Simulation summary

Compound & Space group & System & Theory & Result & experiment \\
\hline
monoclinic Pt2BaP3 & #14 & - & DFT (r2SCAN) & bulk modulus 96 GPa & - \\
(20-21)-oriented hexagonal trinickel silicide surface & #194 & spin polarisation off & DFT (r2SCAN) & surface energy 2.25 J/m² & - \\
monoclinic Cr3Te4 & #12 & - & DFT (r2SCAN) & bulk modulus 53 GPa & bulk modulus = 43 GPa (powder, synchrotron XRD in diamond anvil cell to 30 GPa) \\
orthorhombic PtTh & #63 & - & the RPA on the volume (on r²SCAN's orbitals) & volume by the RPA 24.48 Å³ per atom & - \\